Q: What does DFT (PBE) give for LaAlO3 (LAO) [C2/m]?
A: The mass density is 5.129 g/cc, the average nearest-neighbour interatomic distance is 1.993 Å, the cell length a is 13.57 Å, the b is 3.508 Å, the lattice parameter c is 6.474 Å and the β (conventional cell) is 115.9 degrees.
Measurements on LaAlO3 (rhombohedral perovskite, R-3c) find a density of 6.51 g/cm³.

Q: What does DFT (PBEsol) give for Mg5Ag3 [Amm2]?
A: The mean atomic volume is 18.9 Å3/atom.

Q: What does DFT-LDA give for SnZrS4 [P-4m2] (at 1 GPa) (remark: doubtful)?
A: The density of states N(E) averaged over approximately EF ± 0.2 eV is 0.126 states/eV per atom.

Q: What does revPBE give for alpha-germanium monosulfide?
A: The reciprocal of the direction-averaged inverse hole effective mass is 0.544 mₑ.
As measured, it has a hole mass of 1.59 m_e (orthorhombic layered, along b, 77 K, ARPES).

Q: What does DFT (PBEsol) give for CoNi2Cu [P2/m]?
A: The density of states N(E) averaged over approximately EF ± 0.2 eV is 1.286 states/eV per atom, the average vF is 2.447 10⁵ m/s, the spin polarization near the Fermi level is -72.86 % and the largest local magnetic moment (spin contribution) is 1.729 μ_B.

Q: What does WC give for GaAl4Sb5 [Cm]?
A: The calculated band gap Eg is 0.94 eV.
In experiments on Al0.8Ga0.2Sb (alloy, F-43m), the band gap is 1.49 eV (300 K, cast ingot, p-type 8.6e17 to 2.8e18 cm-3, optical).

Q: What does rigid-ion Morse (force field) give for diopside (calcium magnesium metasilicate) [C2/c] (-2% biaxial strain in the (001) plane)?
A: The energy difference ΔE with respect to the unstrained lattice is 5.775 meV/atom and the mean biaxial stress (tension positive) is -4.392 GPa.

Q: What does DFT (PBE) give for Fe4ZrP2 [P4_2/mnm]?
A: The cell length a is 6.869 Å and the lattice parameter c is 3.632 Å.

Task: estimate the SCAN result for Ti3Hf4N7 [C2/m] (+1% uniaxial strain along [010]).
Answer: calculated band gap Eg 0.00 eV

Q: What does DFT (PBEsol) give for MnTe (manganese(II) telluride) [Fm-3m] (remark: not the ground state)?
A: The density of states N(E) averaged over approximately EF ± 0.2 eV is 0.729 states/eV per atom, the average vF is 5.218 10⁵ m/s, the spin polarization near the Fermi level is -36.70 %, the isotropic shear modulus μ (Hill approximation) is 32.75 GPa, the Young's modulus E in the Hill approximation is 81.38 GPa and the single-crystal elastic constant C11 is 130.9 GPa.
As measured, MnTe (F-43m) has a Young's modulus of 34 GPa (film, nanoindentation on the).

Task: estimate the DFT (PBE) result for Al2BiLaO6 [P4_2/mcm].
Answer: formation enthalpy -2.68 eV per atom

Task: estimate the DFT-LDA result for GaSc4N5 [R-3m].
Answer: calculated band gap Eg 0.24 eV

Q: What does MACE-MPA-0 (machine-learned potential) give for SnMn3C [R-3m] (remark: doubtful)?
A: The mean atomic volume is 12.4 Å3/atom.

Task: estimate the MACE-MPA-0 (machine-learned potential) result for AlGa3O6 [R32] (R32 order with 50% unlike pairs).
Answer: relative energy E_rel (reference: R3 ordering) 7.266 meV/atom

Q: What does r2SCAN meta-GGA give for Zn5SSe4 [R3m]?
A: The calculated band gap Eg is 1.97 eV.
Measurements on ZnS0.2Se0.8 (P63mc) find a band gap of 2.84 eV (nanostructure, UV-vis absorption edge).

Task: estimate the DFT (PBE) result for Li2BiNbO6 [R-3] (remark: without LO-TO splitting).
Answer: highest optical phonon frequency at Γ 702 cm^-1

Task: estimate the DFT (PBE) result for CrLaKO4 [I4mm].
Answer: mass density 5.238 g/cc, average nearest-neighbour interatomic distance 2.096 Å, cell length a 3.844 Å, lattice parameter c 12.61 Å and average distance from the Cr site to its 6 nearest neighbors 1.944 Å

Task: estimate the DFT (PBEsol) result for FeCo4 [C2/m] (+3% uniaxial strain along [100]).
Answer: net magnetization 1.80 Bohr magnetons per atom
As measured, unstrained Fe0.2Co0.8 (alloy) has a saturation moment per atom of 1.95 μB.

Q: What does DFT (PBEsol) give for a nanosheet of SnTaSe4 (-1.5% uniaxial strain along a shortest lattice vector)?
A: The in-plane lateral strain is 0.444 %.

Task: estimate the r2SCAN meta-GGA result for CdHg2Zn2S5 [Imm2] (-0.75% biaxial strain in the (010) plane).
Answer: longest Hg–neighbour distance in the first coordination sphere 2.561 Å and out-of-plane strain normal to (010) 0.660 %

Task: estimate the DFT (PBE) result for In2CN [R-3m].
Answer: mass density 7.810 g/cc, average nearest-neighbour interatomic distance 2.381 Å, cell length a 3.344 Å, lattice parameter c 16.84 Å and average distance from the In site to its 6 nearest neighbors 2.387 Å

Q: What does SCAN give for VTiN2 [Pmm2]?
A: The mean atomic volume is 9.1 Å3/atom.

Q: What does DFT (PBEsol) give for BaGeO3 (barium germanate) [P6_3mc]?
A: The mean atomic volume is 14.1 Å3/atom.

Q: What does DFT (PBEsol) give for PtRh5B6 [R32]?
A: The formation enthalpy is -0.36 eV per atom.